DFT results

We ran GGA-PBEsol on hexagonal Sn2CGe (space group P63mc, hexagonal) and found that its cell volume per atom is 21.8 Å³ per atom.
We ran SevenNet-l3i5 (machine-learned potential) on monoclinic Ta3Nb4VN8 (space group Cm, monoclinic) ((001) in-plane biaxial strain of +1.2%) and found that its cell volume per atom is 11.0 Å³ per atom.
We ran PET-OMAD-S (machine-learned potential) on hexagonal Zr4AlCd (space group P-6m2, hexagonal) and found that its lowest zone-center optical phonon frequency (negative if imaginary) is 63.64 1/cm.
We ran GGA-PBEsol on rhombohedral scandium orthoaluminate (space group R3m, rhombohedral) (uniaxially strained by +1% along [11-20]) (remark: doubtful) and found that its average electron effective mass is 1.53 mₑ.
When Al4Te2SeS (space group P3m1) is calculated with GW (G₀W₀@PBEsol), the calculated minimum direct band gap is 2.103 eV.
We ran LDA on rock-salt LaN (space group Fm-3m) and found that its cell volume per atom is 18.0 Å³ per atom. Measurements on it find a volume of 18.30 Å³/atom (diffraction).
We ran rev-vdW-DF2 on CoZrH3 (space group Cmcm) (spins alternating (001) planes) and found that its ρ is 6.537 g cm⁻³ and its ⟨dNN⟩ is 1.741 angstrom. Measurements on CoZrH3 (Cmcm) find a density of 6.5 g/cm³.
When monoclinic AgAlCl2Br2 (space group Cm, monoclinic) is calculated with PET-OMAD-S+D3(BJ) (machine-learned potential), the enthalpy of formation is -1.11 eV atom⁻¹.
We ran LDA on trigonal InAlSb2 (space group P3m1, trigonal) (uniaxially strained by +2% along [11-20]) and found that its mh* (harmonic average over directions) is 0.088 mₑ, its E_strain is 2.717 meV atom⁻¹ and its σ (uniaxial, tension positive) is 1.391 GPa.
When monoclinic Hf3Si3N8 (space group C2, monoclinic) is calculated with revPBE (remark: doubtful), the mh* (harmonic average over directions) is 4.008 mₑ.
We ran r²SCAN on Ag3AsS3 (space group C2/c) (-3% uniaxial strain along [001], other dimensions held) and found that its calculated energy gap is 1.90 eV. In experiments on unstrained Ag3AsS3 (R3c), the optical gap is 2.01 eV (with the transitions taken as indirect, at an unstated temperature, from a Tauc plot).
When rhombohedral GeSb2O6 (space group R3, rhombohedral) is calculated with SevenNet-l3i5 (machine-learned potential), the C44 is 29.80 GPa, the Voigt-Reuss-Hill Poisson ratio ν_VRH is 0.298, the speed of sound (longitudinal, polycrystalline) is 4.323 km/s, the polycrystalline transverse sound velocity is 2.317 km/s and the Debye temperature from elastic constants is 320.4 K.
When alpha-aluminum orthoarsenate ((0001) in-plane biaxial strain of +4.5%) is calculated with GGA-PBEsol (remark: doubtful), the mh* (harmonic average over directions) is 3.284 mₑ.
When trigonal Al4Se3S (space group P3m1, trigonal) is calculated with HSE06@PBE, the calculated energy gap is 1.86 eV.
When orthorhombic B4N3Sb (space group Imm2, orthorhombic) is calculated with MACE-MPA-0 (machine-learned potential) (remark: doubtful: it includes the strain energy of another functional's geometry), the enthalpy of formation is -0.07 eV atom⁻¹.
We ran GGA-PBE on monoclinic PtWSe4 (space group P2/m, monoclinic) (remark: doubtful: it includes the strain energy of another functional's geometry) and found that its enthalpy of formation is -0.20 eV atom⁻¹.
When Bi3As5 (space group R3m) is calculated with GGA-PBEsol (remark: doubtful), the N(E) within ~0.2 eV of EF is 0.087 states/eV per atom.
We ran GGA-PBE on Pb3ZrTi2O9 (space group Cmm2) (remark: doubtful) and found that its c-axis length is 4.615 angstrom.
When orthorhombic VWO5 (space group Pmn21, orthorhombic) ((001) in-plane biaxial strain of +2.4%) is calculated with LAK, the largest atomic spin magnetic moment is 0.965 μB.
We ran HSE06@PBE on orthorhombic Mg2CdWSe6 (space group Imm2, orthorhombic) and found that its calculated energy gap is 0.95 eV.
When a freestanding sheet of BiSb3Se4Te2 (+1.6% in-plane biaxial strain) is calculated with HSE06@PBE, the calculated energy gap is 1.18 eV.
We ran GGA-PBEsol on tetragonal Pb3SnRu2O9 (space group P4/mmm, tetragonal) ((110) in-plane biaxial strain of +1%) and found that its magnetic moment is 0.24 μB/atom.
We ran LDA on Cs5SeCl3 (space group P-62m) (remark: doubtful) and found that its mh* (harmonic average over directions) is 3.095 mₑ.
We ran SCAN on tetragonal MnFePdNi9 (space group P4mm, tetragonal) and found that its cell volume per atom is 11.1 Å³ per atom.